Simulation summary

Calculations on a neutral Cd interstitial in Cd5Hg2ZnS8 (P1) (32-atom cell) with HISS yield a calculated maximum gap around the Fermi energy of 1.265 eV and a calculated gap between the highest occupied and lowest unoccupied levels of 1.265 eV.
Calculations on Sc_Ag in chalcopyrite silver aluminum sulfide (sublattice concentration 1/8) with r2SCAN50 (remark: doubtful: the moment doesn't fit the electron count, so bands are partly filled on this k-mesh) yield a calculated maximum gap around the Fermi energy of 2.433 eV, a calculated gap between the highest occupied and lowest unoccupied levels of 0.000 eV, a total spin magnetic moment of the cell of 1.75 Bohr magnetons and a largest local magnetic moment (spin contribution) of 0.883 Bohr magnetons. When undoped AgAlS2 (I-42d) is measured, the band gap is 3.13 eV (single crystal, room-temperature gap).
Calculations on W_Mo (site 1 of 2) in Hg2Mo2O7 (P-1) (sublattice concentration 1/8) with HSE06 yield a calculated maximum gap around the Fermi energy of 3.026 eV and a calculated gap between the highest occupied and lowest unoccupied levels of 3.026 eV.
Calculations on RbTl3I4 (Cmmm) with r2SCAN yield a calculated maximum gap around the Fermi energy of 2.584 eV and a calculated gap between the highest occupied and lowest unoccupied levels of 2.584 eV.
With HSE06, we obtain for PbBiPO5 (P-1) a calculated maximum gap around the Fermi energy of 4.725 eV and a calculated gap between the highest occupied and lowest unoccupied levels of 4.725 eV.
With HSE06, we obtain for neutral Va_O (site 3 of 4) in Be2La2O5 (C2/c) (36-atom host supercell) a calculated maximum gap around the Fermi energy of 2.897 eV and a calculated gap between the highest occupied and lowest unoccupied levels of 2.647 eV.
Calculations on Cd2ZnS3 (Cm) with HSE06+SOC yield a calculated maximum gap around the Fermi energy of 2.460 eV and a calculated gap between the highest occupied and lowest unoccupied levels of 2.460 eV.
With r2SCAN0, we obtain for LiCa2NTe (P4/mmm) a calculated maximum gap around the Fermi energy of 2.222 eV and a calculated gap between the highest occupied and lowest unoccupied levels of 2.222 eV.
Calculations on Au_Zn (site 4 of 4) in Zn4STe3 (P3m1) (sublattice concentration 1/16) with OFR2 (remark: doubtful: the moment doesn't fit the electron count, so bands are partly filled on this k-mesh) yield a calculated maximum gap around the Fermi energy of 0.266 eV and a calculated gap between the highest occupied and lowest unoccupied levels of 0.000 eV.
With r2SCAN50, we obtain for Mg3Pb3S4Se2 (C2) a calculated maximum gap around the Fermi energy of 3.724 eV and a calculated gap between the highest occupied and lowest unoccupied levels of 3.724 eV.
With r2SCAN+D3(BJ), we obtain for Zn substituting for Tl in Na2TlInS4 (P2/m) (1 in 4) a calculated maximum gap around the Fermi energy of 1.136 eV and a calculated gap between the highest occupied and lowest unoccupied levels of 0.000 eV.
Calculations on neutral Se_i in BaAl4Se7 (Pc) (24-atom host supercell) with LDA yield a calculated maximum gap around the Fermi energy of 1.633 eV and a calculated gap between the highest occupied and lowest unoccupied levels of 1.633 eV.
With HSE06, we obtain for Bi_Ca in orthorhombic calcium titanate (25% Bi doping) (remark: doubtful) a calculated maximum gap around the Fermi energy of 3.071 eV and a total spin magnetic moment of the cell of 1 Bohr magnetons. Measurements on undoped CaTiO3 (perovskite, Pnma) find a band gap of 3.5 eV (approximate).
Calculations on Y2GeMoO8 (I-4) with r2SCAN50 yield a calculated maximum gap around the Fermi energy of 7.590 eV and a calculated gap between the highest occupied and lowest unoccupied levels of 7.590 eV.
With PBEsol, we obtain for Ca_Sn in kesterite-type CZTS (sublattice concentration 1/4) (remark: doubtful: the result may have an error that comes from the set-up or the analysis) a calculated maximum gap around the Fermi energy of 0.225 eV.
With HSE06, we obtain for neutral Va_Cd in Pb2CdSe2Te (P-3m1) (24-atom host supercell) a calculated maximum gap around the Fermi energy of 0.766 eV and a calculated gap between the highest occupied and lowest unoccupied levels of 0.000 eV.
With r2SCAN, we obtain for Sn3GeSi2 (I-4m2) a calculated maximum gap around the Fermi energy of 0.562 eV and a calculated gap between the highest occupied and lowest unoccupied levels of 0.562 eV.
With PBE0-1/3, we obtain for Ga substituting for Li in ferroelectric LiNbO3 (R3c) (1 in 8) (remark: doubtful: the moment doesn't fit the electron count, so bands are partly filled on this k-mesh) a calculated maximum gap around the Fermi energy of 4.852 eV, a calculated gap between the highest occupied and lowest unoccupied levels of 0.000 eV, a total spin magnetic moment of the cell of 0.750 Bohr magnetons and a largest local magnetic moment (spin contribution) of 0.201 Bohr magnetons. In experiments on undoped LiNbO3 (R3c), the optical gap is 3.8 eV (optical absorption).
Calculations on β-indium monoselenide (P6_3/mmc) with HSE06+D3(BJ) yield a calculated maximum gap around the Fermi energy of 1.238 eV and a calculated gap between the highest occupied and lowest unoccupied levels of 1.238 eV. As measured, it has a band gap of 1.28 eV.
Calculations on Fe_Ru in Y5Ru2O12 (C2/m) (sublattice concentration 1/4) with r2SCAN yield a calculated maximum gap around the Fermi energy of 0.835 eV and a calculated gap between the highest occupied and lowest unoccupied levels of 0.835 eV.
Calculations on Al_Ge in Ag2FeGeSe4 (Pm) (sublattice concentration 1/4) with HSE12 yield a calculated maximum gap around the Fermi energy of 1.659 eV.
Calculations on neutral Br_Cl (2-fold site) in NbCl3Br (C2/m) (30-atom host supercell) with HSE06+D3(BJ) yield a calculated maximum gap around the Fermi energy of 2.005 eV and a calculated gap between the highest occupied and lowest unoccupied levels of 2.005 eV.
With HSE06+D3(BJ), we obtain for Ga_Sn in SnSSe (P6_3mc) (sublattice concentration 1/8) (remark: doubtful: the cells may be in different spin or electronic states, so their differences needn't come from the stated change) a calculated maximum gap around the Fermi energy of 0.778 eV. Experimentally, SnSSe (alloy, P-3m1) has a band gap of 1.59 eV (nanostructure, diffuse reflectance).
With HSE06+D3(BJ), we obtain for tritin tetroxide (P2_1/c) a calculated maximum gap around the Fermi energy of 2.519 eV and a calculated gap between the highest occupied and lowest unoccupied levels of 2.519 eV. Experimentally, Sn3O4 (P21/c) has a band gap of 2.46 eV (powder, nanostructure, UV-vis diffuse reflectance).
Calculations on Mg2SeTe (R3m) with DD-r2SCANH yield a calculated maximum gap around the Fermi energy of 3.400 eV and a calculated gap between the highest occupied and lowest unoccupied levels of 3.400 eV.
With HISS, we obtain for Ca3ZnMnO6 (R-3c) (remark: not the ground state) a calculated maximum gap around the Fermi energy of 4.829 eV, a calculated gap between the highest occupied and lowest unoccupied levels of 4.829 eV and a largest local magnetic moment (spin contribution) of 2.783 Bohr magnetons. Experiment gives it an ordered moment of 2.36 μB (for Mn, at 5 K, by neutron diffraction, on a powder).
With HSE06, we obtain for MgCd3S3Se (Cm) a calculated maximum gap around the Fermi energy of 2.296 eV and a calculated gap between the highest occupied and lowest unoccupied levels of 2.296 eV.
With optB88-vdW, we obtain for neutral Va_Se (site 1 of 3) in In4Se3S (P-3m1) (48-atom host supercell) a calculated maximum gap around the Fermi energy of 0.595 eV and a calculated gap between the highest occupied and lowest unoccupied levels of 0.595 eV.
With PBEsol, we obtain for MgAlNO (Pca21) a calculated maximum gap around the Fermi energy of 2.861 eV and a calculated gap between the highest occupied and lowest unoccupied levels of 2.861 eV.
Calculations on Mn_Cd (site 2 of 3) in MgCdS2 (P3m1) (sublattice concentration 1/9) with DD-r2SCANH yield a calculated maximum gap around the Fermi energy of 3.511 eV, a calculated gap between the highest occupied and lowest unoccupied levels of 3.511 eV, a total spin magnetic moment of the cell of 5 Bohr magnetons and a largest local magnetic moment (spin contribution) of 4.499 Bohr magnetons.
Calculations on Mn_Ni (site 1 of 2) in alpha-nickel molybdate (sublattice concentration 1/4) with r2SCAN yield a calculated maximum gap around the Fermi energy of 0.894 eV and a calculated gap between the highest occupied and lowest unoccupied levels of 0.894 eV. When undoped NiMoO4 (C2/m) is measured, the optical gap is 2.81 eV (powder, UV-Vis diffuse reflectance).
With HSE06, we obtain for a neutral Ga-on-Sb antisite (site 2 of 3) in Ga4AlAs2Sb3 (Cm) (30-atom cell) a calculated maximum gap around the Fermi energy of 0.682 eV and a calculated gap between the highest occupied and lowest unoccupied levels of 0.000 eV.